First-principles data

Q: What does GGA-PBEsol give for In4GaP5 in R3m?
A: The reciprocal of the direction-averaged inverse hole effective mass is 0.131 m0, the G_Hill is 34.54 GPa, the isotropic Young's modulus in the Voigt–Reuss–Hill (VRH) scheme is 88.81 GPa, the elastic stiffness c11 is 120.4 GPa and the elastic stiffness c12 is 45.09 GPa.

Q: What does r²SCAN give for SrHg in Pm-3m?
A: The V/N is 31 Å3/atom.
Experiment gives it a volume of 30.16 Å³/atom (diffraction).

Task: estimate the HSE result for Na3VH6 in R-3 (remark: doubtful: the run may have ended in a false, metastable or unconverged electronic or spin state; without LO-TO splitting).
Answer: ω_max(Γ) 1653 cm-1

Q: What does N12 give for KTlS in P3m1 (remark: without LO-TO splitting)?
A: The ω_max(Γ) is 207 cm-1.

Q: What does r²SCAN give for VPd2Au in P4/mmm (ε_[100] = -0.75%, uniaxial)?
A: The density of electronic states g(E) within roughly 0.2 eV on either side of the Fermi level is 0.830 states/eV per atom, the ⟨vF⟩ is 4.348 10⁵ m/s, the strain energy Es is 0.632 meV/atom and the uniaxial stress σ (positive in tension) is -1.819 GPa.

Task: estimate the LDA result for PbSn in R-3m.
Answer: V/N 35 Å3/atom

Q: What does sX-LDA give for rhombohedral lanthanum ferrite?
A: The maximum spin magnetic moment on a single atom is 4.512 Bohr magnetons.
When LaFeO3 (orthorhombic perovskite, Pnma) is measured, the ordered moment is 4.6 μB (for Fe).

Q: What does HSE give for HfNbP in P-62m?
A: The formation energy from the elements is -1.0 eV atom⁻¹.

Q: What does GGA-PBEsol give for tetragonal SrHfO3 in I4/mcm (+3% biaxial strain in the (100) plane)?
A: The strain energy Es is 24.20 meV/atom and the average in-plane stress (tensile positive) is 9.103 GPa.

Task: estimate the r²SCAN result for WTaNb2C2 in P3m1.
Answer: basal-plane resistivity due to electron-phonon scattering at 300 K 21.10 μΩ-cm, ρph(300 K) along c 18.07 μΩ-cm, λep 0.370 and electronic mean free path ℓ at 300 K 8.454 nm

Task: estimate the r²SCAN result for K2Sn2PSb in P3m1 (lattice fixed to that of Rb2Sn2PSb) (remark: without LO-TO splitting).
Answer: ω_max(Γ) 264 cm-1

Q: What does r²SCAN give for LiSr2CuO4 in P4/mmm (lattice fixed to that of LiSr2AgO4)?
A: The mean NN distance is 2.114 Å and the ⟨dNN⟩ (Cu site, 4-fold coordination) is 1.896 Å.

Task: estimate the HLE16 result for In5P2As3 in R3m.
Answer: conduction-band effective mass 0.04 m0

Task: estimate the PBEsol+DMFT result for Cu2MoBr6 in R-3 (-1.2% biaxial strain in the (0001) plane).
Answer: maximum long-time d-shell magnetic moment in the paramagnetic phase 2.100 Bohr magnetons and largest instantaneous d-shell moment m_inst 2.586 Bohr magnetons

Q: What does GGA-PBEsol give for Ti2SSe3 in Pm (ε_[100] = +3%, uniaxial)?
A: The density of electronic states g(E) within roughly 0.2 eV on either side of the Fermi level is 0.264 states/eV per atom.

Q: What does GGA-PBEsol give for Hg2SeTe in P3m1 (lattice fixed to that of Cd2SeTe)?
A: The lowest optical phonon frequency at Γ (imaginary shown as negative) is 14.47 cm-1.

Task: estimate the AM05 result for InAl2NP2 in Imm2.
Answer: formation energy from the elements -0.5 eV atom⁻¹

Q: What does HSEsol give for SrPdH4 in Immm ([001], [100] shear strain component = +1.5%) (remark: without LO-TO splitting)?
A: The ω_max(Γ) is 1989 cm-1.

Task: estimate the HSE result for AgNCO in R-3 (at 4 GPa).
Answer: calculated energy gap 4.3 eV

Q: What does GGA-PBEsol give for VFe2Cu in I-4m2 (remark: doubtful)?
A: The formation energy from the elements is 0.0 eV atom⁻¹.

Task: estimate the r²SCAN+D3(BJ)-ATM result for Sr2ScAgF8 in I4/mmm.
Answer: calculated lowest direct bandgap 3.682 eV

Q: What does GGA-PBEsol give for RbKZnO2 in I4mm?
A: The formation energy from the elements is -1.3 eV atom⁻¹.

Q: What does PET-OMat-S (machine-learned potential) give for TaCu2In in Fm-3m ((110) biaxial strain, ε = +1%)?
A: The lowest optical phonon frequency at Γ (imaginary shown as negative) is 127.1 cm-1.

Q: What does GGA-PBEsol give for In4Sb3Bi in P-43m ((001) biaxial strain, ε = +3%)?
A: The V/N is 36 Å3/atom.